Calculated properties

At the HSE06@PBE level, monoclinic NaLiAg<sub>2</sub>In<sub>4</sub>S<sub>8</sub> (C2, monoclinic) (+4.5% biaxial strain in the (001) plane, other dimensions held) shows a calculated energy gap of 2.02 eV.
At the r²SCAN level, a sheet of Sn3Se4S2 (-1% uniaxial strain in its plane, at right angles to a shortest lattice vector) shows an ionization potential (IP) of 6.52 eV.
According to PET-OMat-S (machine-learned potential), monoclinic hafnium vanadium niobium nitride (HfVNb<sub>2</sub>N<sub>4</sub>) (P2/m, monoclinic) has a volume of 10.7 Å^3/atom.
As measured, BP (F-43m) at ambient pressure has a volume of 11.68 Å³/atom (diffraction). According to r²SCAN, wurtzite BP (at 2.5 GPa) has a volume of 11.5 Å^3/atom.
At the GGA-PBE level, rhombohedral NaLiClBr (R3m, rhombohedral) (at 1 GPa) shows an ε<sub>s</sub> of 10.1.
When KCdCO3F (P-6m2) is measured, a = 5.129, c = 4.428 Å (hexagonal KCaCO3F-type, 300 K, powder XRD). At the r²SCAN level, hexagonal KCdCO<sub>3</sub>F (P-6m2, hexagonal) shows a unit-cell parameter a of 5.052 angstrom, a c-axis length of 4.436 angstrom, a theoretical density of 3.904 g/cm³ and a mean nearest-neighbour (NN) spacing of 1.763 angstrom.
According to SevenNet-0 (machine-learned potential), monoclinic SnSi<sub>2</sub>O<sub>6</sub> (C2/c, monoclinic) (+0.5% biaxial strain in the (100) plane) has a volume of 12.7 Å^3/atom.
According to DFT-LDA, Ti<sub>3</sub>C<sub>2</sub>Si MAX phase (+2.4% biaxial strain in the (0001) plane) has a density of states within about 0.4 eV of the Fermi energy of 0.299 states/eV per atom, a strain energy of 17.30 meV atom⁻¹ and an average in-plane normal stress (+ tensile, − compressive) of 9.819 GPa.
At the PBE+D3(BJ) level, monoclinic TaW<sub>3</sub>S<sub>2</sub>Se<sub>6</sub> (Pm, monoclinic) (-0.75% uniaxial strain along [001]) shows a unit-cell parameter a of 5.690 angstrom, a b of 3.282 angstrom, a c-axis length of 12.42 angstrom, a theoretical density of 9.095 g/cm³, a mean nearest-neighbour (NN) spacing of 2.501 angstrom and a shortest S nearest-neighbour distance of 2.424 angstrom.
According to GGA-PBEsol, rock-salt AgBr (Fm-3m, cubic) (+1% biaxial strain in the (111) plane, other dimensions held) has a lowest q = 0 optical phonon frequency ν<sub>opt</sub> (minus sign if imaginary) of 78.54 cm^-1.
According to PET-MAD-S 1.6 (machine-learned potential), hexagonal Li<sub>2</sub>Ag intermetallic (P6/mmm, hexagonal) (on the lattice of Li2Pt) (remark: without LO-TO splitting) has a highest-frequency Γ mode without LO–TO splitting of 486 cm^-1.
At the GGA-PBE level, kyanite (Al<sub>2</sub>SiO<sub>5</sub>) (+3% uniaxial strain along [001]) shows a harmonic mean of the directional hole effective masses of 2.496 m_e, a strain energy of 7.024 meV atom⁻¹ and a stress along the uniaxial loading direction (positive for tension) of 8.081 GPa.
At the GGA-PBE level, orthorhombic yttrium scandium aluminum nitride (Y<sub>2</sub>Sc<sub>4</sub>AlN<sub>7</sub>) (Imm2, orthorhombic) (+3% uniaxial strain along [100]) shows a longest N–X distance (X = first-shell neighbor) of 2.423 angstrom and a mean transverse strain ε<sub>trans</sub> of -0.546 %.
According to GFN1-xTB (tight binding), monoclinic ordered WS<sub>1.75</sub>Se<sub>0.25</sub> (Cm, monoclinic) (remark: doubtful) has a conduction-band effective mass of 0.63 m_e.
At the r²SCAN level, Cd3Hg2S3Se2 (R3m) shows a volume of 27.0 Å^3/atom.
According to GGA-PBEsol, orthorhombic NaScSe<sub>2</sub>O<sub>6</sub> (Pnma, orthorhombic) has a conduction-band effective mass of 3.28 m_e.
According to PET-OMat-S (machine-learned potential), TiPtAl2 (Fm-3m) has a lowest q = 0 optical phonon frequency ν<sub>opt</sub> (minus sign if imaginary) of 128.9 cm^-1.
According to GLLB-SC, trigonal tin hafnium sulfide (Sn<sub>2</sub>HfS<sub>6</sub>) (P-3m1, trigonal) (-1% biaxial strain in the (0001) plane) has a calculated minimum direct band gap of 2.664 eV.
As measured, unstrained MgGeO3 (Pbca) has an optical gap of 5.68 eV (polycrystal, 295 K, diffuse reflectance). At the HSE06@PBE level, rhombohedral MgGeO<sub>3</sub> (R32, rhombohedral) (-0.8% biaxial strain in the (11-20) plane) shows a calculated minimum direct band gap of 5.040 eV.
At the GGA-PBE level, tetragonal WCo<sub>2</sub>Al intermetallic (P4/mmm, tetragonal) (on the lattice of NbCo2Al) shows a density of states within about 0.2 eV of the Fermi energy of 0.591 states/eV per atom and a mean magnitude of the group velocity on the Fermi surface of 3.453 10⁵ m/s.
Measurements on ScFe6Ge6 (P6/mmm) find a = 5.082, c = 8.075 Å (powder X-ray diffraction). At the GGA-PBE level, hexagonal scandium iron germanide (ScFe<sub>6</sub>Ge<sub>6</sub>) (P6/mmm, hexagonal) (spins ferromagnetic) shows a unit-cell parameter a of 5.064 angstrom, a c-axis length of 8.103 angstrom, a theoretical density of 7.528 g/cm³ and a mean nearest-neighbour (NN) spacing of 2.524 angstrom.
According to SevenNet-l3i5 (machine-learned potential), orthorhombic yttrium tantalum oxide (YTaO<sub>4</sub>) (Cmmm, orthorhombic) has a lowest q = 0 optical phonon frequency ν<sub>opt</sub> (minus sign if imaginary) of -133.3 cm^-1.
At the GGA-PBE level, monoclinic ordered In<sub>0.6</sub>Al<sub>0.4</sub>Sb (C2, monoclinic) (on the lattice of Ga3Al2Sb5) shows a calculated energy gap of 0.88 eV.
According to PET-OMAD-S (machine-learned potential), L12 Pt3Sn (Pm-3m) (-2.25% biaxial strain in the (110) plane) has a lowest q = 0 optical phonon frequency ν<sub>opt</sub> (minus sign if imaginary) of 75.17 cm^-1.
At the GFN1-xTB (tight binding) level, monoclinic W<sub>3</sub>MoS<sub>4</sub>Se<sub>4</sub> (Pm, monoclinic) (+1.5% uniaxial strain along [010]) shows a harmonic mean of the directional hole effective masses of 0.733 m_e, a strain energy of 2.067 meV atom⁻¹ and a stress along the uniaxial loading direction (positive for tension) of 2.425 GPa.
Experimentally, ZrCo6Ge6 (P6/mmm) has a volume of 13.32 Å³/atom (diffraction). At the GGA-PBE level, hexagonal zirconium cobalt germanide (ZrCo<sub>6</sub>Ge<sub>6</sub>) (P6/mmm, hexagonal) shows a volume of 13.3 Å^3/atom.
According to DFT-LDA, trigonal palladium silver copper antimonide (PdAgCuSb) (P3m1, trigonal) (remark: doubtful) has a mean magnitude of the group velocity on the Fermi surface of 7.221 10⁵ m/s.
When ZnS (sphalerite, F-43m) is measured, the formation enthalpy is -202.9 kJ/mol (298 K). At the GGA-PBE level, 4H-ZnS (remark: doubtful: it includes the strain energy of another functional's geometry) shows an enthalpy of formation of -0.79 eV atom⁻¹.
According to r2SCAN+rVV10, a free-standing 2D crystal of ordered As<sub>2</sub>Se<sub>1.5</sub>S<sub>1.5</sub> (remark: doubtful: it includes the strain energy of another functional's geometry) has an enthalpy of formation of -0.07 eV atom⁻¹.
According to GGA-PBE, a free-standing 2D crystal of NbSSe (+1% biaxial strain in its plane) has a mean nearest-neighbour (NN) spacing of 2.533 angstrom, a geometric thickness (center to center of the outermost atoms) of 3.211 angstrom, a shortest Nb nearest-neighbour distance of 2.484 angstrom and a longest Nb–X distance (X = first-shell neighbor) of 2.631 angstrom.
According to GGA-PBE, CsPbCl3 (I4/mcm) has a calculated energy gap of 2.39 eV.
At the GGA-PBE level, tetragonal ordered Hf<sub>0.25</sub>Zr<sub>0.75</sub>O<sub>2</sub> (I-42m, tetragonal) shows a unit-cell parameter a of 5.105 angstrom, a c-axis length of 10.51 angstrom, a theoretical density of 7.033 g/cm³ and a mean nearest-neighbour (NN) spacing of 2.069 angstrom.